Benchmark for PdSn3 (Cmce)

Volume
- calculated, SevenNet-0 (machine-learned potential): 23.8 Å³/atom
- calculated, DFT (PBE): 23.66 Å³/atom
- calculated, r²SCAN+rVV10: 22.58 Å³/atom
- calculated, r2SCAN meta-GGA: 22.96 Å³/atom
- calculated, DFT (PBEsol): 22.32 Å³/atom
- calculated, PET-OMat-S (machine-learned potential): 23.7 Å³/atom
- measured: 22.45 Å³/atom (diffraction)
- measured: 22.60 Å³/atom (diffraction)